First-principles data

When orthorhombic CuCrO3 (Pnma, orthorhombic) is calculated with r2SCAN+U, the enthalpy of formation is -1.44 eV per atom. When orthorhombic PbPoS3 (Pnma, orthorhombic) is calculated with r²SCAN, the cell volume per atom is 26.7 Å^3/atom. When monoclinic CdFeF6 (C2, monoclinic) is calculated with r2SCAN+U, the maximum on-site magnetic moment is 3.34 Bohr magnetons, the spontaneous magnetization is 0.44 T and the energy gain of the FM state over the most stable alternative spin configuration is 5 meV per magnetic atom. When LiMnRe3O12 (P1) is calculated with the learned potential PET-OMATPES, at its own relaxed structure and not DFT's, the volume V after geometry optimisation with a machine-learned force field is 20.62 Å^3/atom, the formation energy from a machine learning potential at its own optimized geometries is -1.788 eV per atom and the formation energy with respect to competing phases, with relaxations and energies from the same ML interatomic potential is 19 meV/atom. We ran r²SCAN on cubic Li2NdIn (Fm-3m, cubic) (remark: 4f moments left out) and found that its magnetization M is 0.00 Bohr magnetons per atom. When GeTe2 (I-42d) is calculated with HSE06 with spin-orbit coupling, the energy gap Eg from the HSE06 hybrid functional with spin–orbit interaction is 0.70 eV, the HSE06 spin-splitting energy ΔE at the VBM is 52 meV, the Rashba spin-orbit coupling parameter at the top of the valence band in HSE06 is 0.73 eV Å, the single-axis spin fraction at the valence band edge in HSE06 is 50 %, the HSE06 overall share of valence-band-edge spins along a single axis is 50 % and the HSE06 spin-splitting energy ΔE at the CBM is 0.000 meV. Measurements on GeTe2 (phase not stated) find an optical gap of 0.81 eV (film, annealed at 160 °C, partly crystallised, Tauc plot). When monoclinic Sr5Co2Fe2O11 (Cm, monoclinic) is calculated with r2SCAN+U, the enthalpy of formation is -2.32 eV per atom. We ran r2SCAN+U on rhombohedral Na4Fe3O8 (R-3m, rhombohedral) (remark: the magnetic order is undecided) and found that its magnetization M is 0.80 Bohr magnetons per atom. We ran at 2090 nm, r2SCAN carried to HSE06's gap by Miller's rule on triclinic AgAl3S5 (P1, triclinic) (wavelength: 2090) and found that its max. d_eff (phase-matched, λ = 2090 nm) is 4.68 pm/V, its squared phase-matched non-linear coefficient over refractive index cubed at 2090 nm is 2.14 pm²/V², its powder d_eff (λ = 2090 nm) is 4.43 pm/V and its largest nonlinear optical coefficient d at 2090 nm with all waves polarised in the same direction is 7.24 pm/V. We ran HSE on Na2MoO4 (Fd-3m) and found that its enthalpy of formation is -2.07 eV per atom. When it is measured, the formation enthalpy is -1466 kJ/mol (powder, 298.15 K, solution calorimetry in NaOH solution). We ran GGA-PBE on cubic ScSi (Pm-3m, cubic) and found that its magnetization M is 0.00 Bohr magnetons per atom. When hexagonal CrWCl6 (P-62m, hexagonal) is calculated with r2SCAN+U+rVV10, the enthalpy of formation is -1.21 eV per atom. We ran r²SCAN on tetragonal Cu3Al (I4/mmm, tetragonal) and found that its shear modulus G is 41 GPa and its E-modulus is 113 GPa. In experiments on Cu3Al (bcc, Im-3m), the Young's modulus is 81.4 GPa (polycrystal, 873 K). We ran r²SCAN on tetragonal Sr2MnReO6 (I4/mmm, tetragonal) and found that its magnetization M is 0.22 Bohr magnetons per atom. When Sr2MnReO6 (double perovskite, P21/c) is measured, the saturation moment per atom is 0.28 μB (4.2 K, at 5 T). When LaPO (P21/m) is calculated with r²SCAN, the cell volume per atom is 20.9 Å^3/atom. We ran r2SCAN+rVV10 on rhombohedral NbVF6 (R-3, rhombohedral) and found that its enthalpy of formation is -3.21 eV per atom. We ran HSE on SrBi2O6 (P-31m) and found that its calculated lowest direct bandgap is 3.05 eV and its ρ_calc is 6.97 g/cm^3. We ran r²SCAN on hexagonal Ca2CoNi3 (P63/mmc, hexagonal) and found that its magnetization M is 0.37 Bohr magnetons per atom. When monoclinic CuMnO(PO4) (C2/c, monoclinic) is calculated with r2SCANh, the calculated lowest direct bandgap is 1.51 eV and the ρ_calc is 4.36 g/cm^3. We ran GGA-PBE on orthorhombic ZrI2Cl2 (Cmmm, orthorhombic) and found that its cell volume per atom is 40.0 Å^3/atom. We ran r²SCAN on monoclinic Ca2RhSi2 (C2/m, monoclinic) and found that its magnetization M is 0.00 Bohr magnetons per atom. When orthorhombic LiCuMnTe2 (Fdd2, orthorhombic) is calculated with r²SCAN, the magnetization M is 0.00 Bohr magnetons per atom. When tetragonal LaVO4 (I41/amd) (temperature: 1200) is calculated with PET-MAD, by classical dynamics at 300 K, the linear thermal expansivity at 300 K by molecular dynamics using a universal machine-learned force field is 4.1 ppm/°C. When monoclinic Ba2Cr3CoAs4 (C2/m, monoclinic) is calculated with r²SCAN, the cell volume per atom is 22.6 Å^3/atom. We ran r²SCAN on orthorhombic VAl (Cmmm, orthorhombic) (spin-unpolarized) and found that its bulk elastic modulus is 155 GPa. We ran r2SCANh on cubic Lu3Sb5O12 (I-43m, cubic) and found that its calculated lowest direct bandgap is 4.27 eV, its calculated fundamental gap including spin–orbit effects is 4.24 eV, its ρ_calc is 7.30 g/cm^3 and its energy relative to competing phases is -35 meV/atom. When monoclinic Li2AuSb (C2/c, monoclinic) is calculated with HSEsol, the ρ_calc is 7.82 g/cm^3. We ran r²SCAN on monoclinic ordered In0.75Al0.25N (P21, monoclinic) and found that its cell volume per atom is 14.1 Å^3/atom. We ran r²SCAN on Sc2NiSn6 (Cmmm) and found that its cell volume per atom is 22.4 Å^3/atom. We ran r2SCAN+rVV10 on rhombohedral GdH2Br (R-3m, rhombohedral) and found that its magnetization M is 0.00 Bohr magnetons per atom. When monoclinic ZnFe3O2(PO4)2 (P21/c, monoclinic) is calculated with r2SCAN+U, the enthalpy of formation is -2.09 eV per atom. When orthorhombic AgAuF7 (Imma, orthorhombic) is calculated with GGA-PBE, the calculated lowest direct bandgap is 0.24 eV.